PBEsol+D3 predicts that trigonal Mg3H4O5 (P-3m1) has a shear modulus (Hill average) of 49.72 GPa, a Young's modulus (Hill average) of 124.1 GPa, an elastic constant C11 of 197.1 GPa, an elastic constant C12 of 58.40 GPa and an elastic constant C13 of 20.69 GPa. PET-OMat-S (machine-learned potential) gives monoclinic Cd5S3Se2 (Cm) a formation energy of -0.63 eV/atom. PBE+D3 predicts that tetragonal CuSe (P4/nmm) (+0.8% isotropic strain within the (001) plane) has a volume of 18.4 Å³/atom. In the lab, unstrained CuSe (P63/mmc) shows a volume of 19.31 Å³/atom (diffraction). rigid-ion Morse (force field) predicts that ZrGeO4 (Pmma) (remark: without LO-TO splitting) has a highest zone-center phonon of 1028 cm-1. As measured, ZrGeO4 (I41/a) has a highest zone-centre phonon of 802 cm⁻¹ (powder, Raman spectroscopy). PBEsol gives rhombohedral Ti2Ni2AlSb (R3m) (+0.8% isotropic strain within the (0001) plane) a strain normal to the (0001) plane of -0.548 %. PBE+D3(BJ) predicts that trigonal VPtS2Se2 (P-3m1) (+1.6% isotropic strain within the (0001) plane) has a magnetic moment of 0.20 μB/atom. PBEsol gives tetragonal BiVO4 (P4/nbm) ([100] axis strained by +2.4%, remaining dimensions unchanged) a mean distance to the nearest neighbour of 1.853 Å, a shortest distance from Bi to its first shell of neighbours of 2.445 Å and a longest distance from Bi to its first shell of neighbours of 2.493 Å. PBE predicts that trigonal NbSiC2 (P3m1) has a density of states within about 0.4 eV of the Fermi level of 0.366 states/eV per atom.